half-Heusler ZrRuTe was studied in r²SCAN+rVV10, where its formation enthalpy equals -0.83 eV/atom.

orthorhombic YWB$_4$ (Pbam, #55) (temperature: 300) was studied in Boltzmann equation in PET-OMat, on a structure that the potential relaxed and DFT didn't, where its average κ$_L$ at 300 K (MLIP, BTE) equals 36.14 W/(m K), its MLIP-BTE lattice thermal conductivity κ$_L$ in the best-conducting direction at 300 K equals 42.95 W/(m K), its Boltzmann-transport lattice thermal conductivity κ$_l$ along the poorest-conducting direction at 300 K from a machine-learned force field equals 32.60 W/(m K), its κ$_L$,max/κ$_L$,min at 300 K (MLIP, BTE) equals 1.32, its κ$_L$,avg (300 K, isotopically pure, BTE, MLIP) equals 38.29 W/(m K) and its average phonon broadening relative to mode frequency at 300 K from the BTE with a machine-learning force field equals 0.36 %.

Zn2Ga2O5 (Cm) was studied in r2SCAN, where its formation enthalpy equals -1.82 eV/atom.

tetragonal CdAs$_2$ (I4$_1$22, #98) was studied in G0W0 with spin-orbit coupling, where its theoretical bandgap energy equals 0.94 eV. Experiment gives CdAs2 (I4122) a band gap of 1.0 eV (298 K).

CrB2 (R-3m) was studied in PBEsol, where its electrical resistivity of a square nanowire 8 nm wide at 300 K equals 12.9 μΩ·cm.

Within HSE06, with r²SCAN's spin-orbit correction, trigonal Sc$_4$In$_2$O$_9$ (P$\bar{3}$c1, #165) (wavelength: 213, thickness: 1200, diameter: 40, bias: 3, gap: HSE06, bands: semilocal) is found to have a theoretical energy gap of the photodiode's absorbing layer of 4.99 eV.

Within HSE06, vacancy-ordered double perovskite Cs2TeCl6 (Fm-3m) is found to have a theoretical bandgap energy of 3.29 eV. Experiment gives it an optical gap of 2.51 eV (powder, optical absorption edge).

triclinic CuGaGeSiAs$_2$P$_2$(001) surface (P1, #1) was studied in r2SCAN (remark: may be polar), where its surface formation energy equals 0.92 J/m².

cubic Sm$_2$O$_3$ (Ia$\bar{3}$, #206) was studied in PBEsol, where its PBEsol bandgap without the f bands for the valence state in the Hubbard-I approximation equals 3.6 eV.

Within r2SCAN, hexagonal LiPd$_2$Ga (P6$_3$/mmc, #194) is found to have a total magnetic moment per atom of 0.00 μB/atom.

Within TASK, orthorhombic Zn$_2$SiO$_4$ (Pmn2$_1$, #31) is found to have a theoretical E$_g$,dir^TASK − E$_g$,fund^TASK of 0.42 eV.

triclinic NiGeO$_2$ (P1, #1) was studied in r²SCAN+U, where its volumetric mass density equals 5.40 g/cc.

Within r²SCAN+U, orthorhombic CoO$_2$ (Pnnm, #58) is found to have a largest site-resolved magnetic moment of 0.36 Bohr magnetons, a magnetisation μ$_{0M}$ of 0.47 T, an absolute spin polarisation at the Fermi level of 100 % and a min(E$_{non}$-FM) − E$_{FM}$ of 26 meV per magnetic atom.

Within r²SCAN, harmonic, rhombohedral Li$_3$OF (R$\bar{3}$c, #167) is found to have a lowest optical phonon frequency ω$_{opt}$(Γ) in r2SCAN (< 0 if imaginary) of -142 cm-1, an ω$_{max}$(Γ) (r2SCAN, no LO-TO splitting) of 670 cm-1, a lowest r2SCAN vibrational frequency among modes that double the unit cell (negative for an imaginary mode) of -106 cm-1, a frequency of the leading phonon instability in r²SCAN (negative, 0 if no mode is unstable) of -142 cm-1 and a maximum phonon frequency (r2SCAN) of 763 cm-1.

rhombohedral GaSi$_2$P (R3m, #160) was studied in G0W0@r²SCAN (with r²SCAN's spin-orbit coupling added), where its theoretical minimum direct band gap (G0W0+SOC) equals 2.11 eV and its theoretical ΔE$_g$ (direct minus fundamental, SOC-corrected G0W0) equals 0.48 eV.

Within HSE06, rhombohedral B$_6$P (R$\bar{3}$m, #166) (temperature: 300, grain: 20) is found to have a component of the lattice thermal conductivity tensor along c at 300 K (DFT-HSE06, BTE) of 206.12 W/(m K). Measurements on it find a thermal conductivity of 38 W/(m K) (boron carbide type, polycrystal, 300 K).

Within r²SCAN+U, Cu2MgO4 (P2/m) is found to have a cell volume per atom of 12.4 Å³/atom.

orthorhombic MnFeNi$_2$B$_3$ (Pnma, #62) was studied in r2SCAN, where its cell volume per atom equals 8.6 Å³/atom.

trigonal Hf$_2$ON$_2$ (P$\bar{3}$c1, #165) (temperature: 300) was studied in Boltzmann equation in PET-MAD, on a structure that the potential relaxed and DFT didn't, where its average κ$_L$ at 300 K (MLIP, BTE) equals 10.48 W/(m K), its κ$_L$,avg (300 K, isotopically pure, BTE, MLIP) equals 10.78 W/(m K), its average phonon broadening relative to mode frequency at 300 K from the BTE with a machine-learning force field equals 1.57 %, its off-diagonal share of the lattice thermal conductivity at 300 K in an MLIP-based BTE calculation equals 5.26 %, its relative weight of the four-phonon channel in the scattering of phonons that carry heat, from MLIP-based Boltzmann transport at 300 K equals 4.5 % and its phonon mean free path at which the normalized cumulative κ$_L$ reaches 0.5 (BTE with an MLFF, T = 300 K) equals 86.8 nm.

BaW2O6 (C2/m) was studied in r²SCAN+U, where its Λ$_{50}$ (r2SCAN+U phonon BTE, 300 K) equals 12.7 nm and its r2SCAN+U BTE 4ph share of heat-carrying phonon scattering at T = 300 K equals 7.7 %.

Within Boltzmann equation in PET-MAD, on a structure that the potential relaxed and DFT didn't, HgBe4TeSe3 (P3m1) (temperature: 300) is found to have a phonon mean free path at which the normalized cumulative κ$_L$ reaches 0.5 (BTE with an MLFF, T = 300 K) of 44.6 nm, a phonon thermal conductivity along a at 300 K from the BTE with MLIP force constants of 20.60 W/(m K), a b-axis lattice thermal conductivity at 300 K (machine-learned interatomic potential, phonon BTE) of 20.60 W/(m K) and a phonon thermal conductivity along the c axis at 300 K from the BTE with an ML potential of 3.73 W/(m K).

orthorhombic Zn$_3$BeS$_4$ (Pmn2$_1$, #31) was studied in r2SCAN, where its formation enthalpy equals -1.03 eV/atom.

orthorhombic Ni$_3$ZnAlGe$_5$ (Immm, #71) was studied in r²SCAN, Reuss's bound at 300 K, where its bulk modulus in the Reuss approximation at T = 300 K from the r2SCAN meta-GGA equals 112.4 GPa.

tetragonal PtSe (P4$_2$/mmc, #131) was studied in r2SCAN, where its rigidity modulus equals 25 GPa and its elastic modulus (E) equals 71 GPa.